crystal, symmetry, system, functional, volume [Å³/atom], measured
Ni₅Pt₃Al₂, Pm, -, PET-OMat-S (machine-learned potential), 12.8, -
PdAu₂Zn₂, R-3m, P = 3 GPa, GGA-PBEsol, 14.8, -
HfS₂, R-3m, P = 1 GPa, HSE06+D3, 22.3, -
Ag₂ScGe, P4/mmm, -, GGA-PBEsol, 17.6, -
Al₂IClBr₄, P1, -, PET-OMat-S+D3(BJ) (machine-learned potential), 28.0, -
LiNaAl₂S₄, I-4, -, r²SCAN, 21.4, -
ε-Ti₂N, -, -, LDA, 11.7, volume = 12.37 Å³/atom (diffraction)
Y2RuNiZn, Imm2, +2% biaxial strain in the (001) plane, r2SCAN+rVV10, 19.2, -
BaPtGa, P-6m2, -, r²SCAN, 26.7, -
YAgOS, R-3m, -, r²SCAN, 17.4, -
AcSCl, F-43m, under biaxial strain of -1% in the (111) plane, r²SCAN, 29.1, -
Si₃Ge₂Sn, I-4m2, +1.2% axial strain in the [001] direction, GGA-PBEsol, 23.1, -
In₂Al₂GaP₄As, Imm2, -, SevenNet-l3i5 (machine-learned potential), 23.5, -
P₃O₄Br, P4/mmm, -, PBEsol+D3, 12.0, -
Ge₂Te₃, P-31m, -, BEEF-vdW, 31.7, -
geikielite (MgTiO₃), R-3, under biaxial strain of +1% in the (11-20) plane, GGA-PBEsol, 10.3, unstrained MgTiO3 (R-3): volume = 10.26 Å³/atom (diffraction)